Computed values

| Compound | Symmetry | System | Functional | Remark | Volume per atom [A^3/atom] | measured |
|---|---|---|---|---|---|---|
| W2CoAl3 | R-3m, rhombohedral | - | SevenNet-l3i5 (machine-learned potential) | - | 14 | - |
| InBiO4 | Cmcm, orthorhombic | - | LDA | - | 15 | - |
| Y4SeO2 | R-3m, rhombohedral | -0.5% biaxial strain in the (11-20) plane | PET-OMat-S (machine-learned potential) | - | 20 | - |
| CoPdHf3Si4 | Cm | - | PET-OMat-S (machine-learned potential) | - | 16 | - |
| Cu5NiSn2 | R3m | - | GGA-PBEsol | - | 14 | - |
| BaLa2Nb2O9 | I4/mmm, tetragonal | -0.5% uniaxial strain along [100] | HSE | - | 14 | - |
| MgB2Te4 | I4/m, tetragonal | - | B3LYP | - | 29 | - |
| RbClF6 | R-3m, rhombohedral | - | HSE | - | 17 | - |
| La2Pt3ZnSb4 | P-4m2, tetragonal | - | SOGGA | - | 22 | - |
| Y4Co2Sn5 | C2/m, monoclinic | -0.5% biaxial strain in the (010) plane | SevenNet-0 (machine-learned potential) | - | 24 | - |
| NiVO4 | C2/m, monoclinic | - | GGA-PBEsol | doubtful | 11 | - |
| Ba2TiNbO6 | P4/mmm, tetragonal | - | r²SCAN | - | 13 | - |
| ordered In0.8Ga0.2Sb | I-4, tetragonal | - | SevenNet-l3i5+D3(BJ) (machine-learned potential) | - | 34 | - |
| iron monoboride (FeB) | Cmcm, orthorhombic | +1% uniaxial strain along [010] | GGA-PBEsol | - | 8 | unstrained FeB (Pnma): volume = 8.23 Å³/atom (300 K, diffraction) |
| Sc3Nb3Rh4In6 | Amm2 | - | GAM | - | 19 | - |
| GaSc3N3As | P3m1, trigonal | - | SCAN+rVV10 | - | 16 | - |
| VFe2C | Pna2_1, orthorhombic | - | SevenNet-0 (machine-learned potential) | - | 10 | - |
| V2InO6 | C2/m, monoclinic | +2.25% biaxial strain in the (001) plane | PET-OMat-S (machine-learned potential) | - | 12 | - |
| PbSn5S6 | C2/m | - | PET-OMAD-S (machine-learned potential) | - | 24 | - |
| HfRuI6 | P-31m | - | LDA | - | 33 | - |
| HgClI | P2_1/m, monoclinic | - | r2SCAN+rVV10 | - | 35 | - |
| Sr2Pd3ZnGa4 | P-4m2 | - | r²SCAN | - | 20 | - |
| Ta7Ag6 | R-3m | - | GGA-PBEsol | - | 17 | - |
| BaBiTe2F | C2/m | - | r2SCAN+D3(BJ) | - | 32 | - |